Volume, by material and method

PbIn2S4 (Pnma). Calculations give 22.59 Å³/atom with r2SCAN and 22.2 Å³/atom with r2SCAN+rVV10. Experiment gives 22.13 Å³/atom (diffraction).

RbGdS2 (R-3m). Calculations give 28.14 Å³/atom with HSE06, 28.05 Å³/atom with r2SCAN, 27.01 Å³/atom with PBEsol, 27.22 Å³/atom with PET-OMat-S+D3(BJ) (machine-learned potential), 28.38 Å³/atom with PBE, 28.38 Å³/atom with PET-OMat-S (machine-learned potential) and 27.58 Å³/atom with r2SCAN+rVV10. Measurements give 27.71 Å³/atom (293 K, diffraction) and 27.92 Å³/atom (293 K, diffraction).

Rb2TeO3 (C2/m). Calculations give 22.65 Å³/atom with r2SCAN+rVV10, 23.39 Å³/atom with PET-OMAD-S (machine-learned potential), 24.04 Å³/atom with PBE0, 23.11 Å³/atom with PBEsol, 25.56 Å³/atom with PBE, 24.11 Å³/atom with HSE06, 24.85 Å³/atom with SevenNet-l3i5 (machine-learned potential) and 23.41 Å³/atom with r2SCAN. In the lab it is 22.73 Å³/atom (diffraction).

langbeinite-type Cs2Ca2Be3F12. Calculations give 15.87 Å³/atom with r2SCAN. Measurements give 15.99 Å³/atom (diffraction).

C6H13O3PSe (Cc). Calculations give 9.78 Å³/atom with r2SCAN+rVV10. In the lab it is 10.21 Å³/atom (150 K, diffraction).

Pb2Mn3(HPO4)2(PO4)2 (P21/c). Calculations give 12.39 Å³/atom with r2SCAN+U and 12.34 Å³/atom with r2SCAN. Experiment gives 12.29 Å³/atom (296 K, diffraction).

Cd2PCl2 (P21/c). Calculations give 25.25 Å³/atom with PBE, 24.33 Å³/atom with r2SCAN and 23.8 Å³/atom with r2SCAN+rVV10. Measurements give 23.90 Å³/atom (diffraction).

phenanthrene (C14H10). Calculations give 9.127 Å³/atom with optB88-vdW, 9.414 Å³/atom with r2SCAN+D3(BJ), 9.447 Å³/atom with rVV10, 9.55 Å³/atom with HSE06+D3(BJ), 9.541 Å³/atom with PET-OMat-S+D3(BJ) (machine-learned potential), 9.38 Å³/atom with r2SCAN+rVV10 and 9.716 Å³/atom with HSE06+D3. In the lab it is 10.09 Å³/atom (diffraction).

Fe2As (P4/nmm). Calculations give 13.98 Å³/atom with r2SCAN, 12.81 Å³/atom with SevenNet-l3i5 (machine-learned potential), 12.64 Å³/atom with MS2, 14.31 Å³/atom with PBE0, 14.6 Å³/atom with HSE06, 12.81 Å³/atom with PBE, 14.91 Å³/atom with LAK and 11.73 Å³/atom with LDA. In the lab it is 13.10 Å³/atom (diffraction).

C3H7N2O4PS (P21/c). Calculations give 10.54 Å³/atom with r2SCAN+rVV10. Experiment gives 11.09 Å³/atom (120 K, diffraction).

C6H8BrN3O2 (P21/c). Calculations give 9.84 Å³/atom with r2SCAN+rVV10. Measurements give 10.66 Å³/atom (293 K, diffraction).

Na8Ga2O7 (P21/c). Calculations give 13.13 Å³/atom with r2SCAN. In the lab it is 13.38 Å³/atom (diffraction).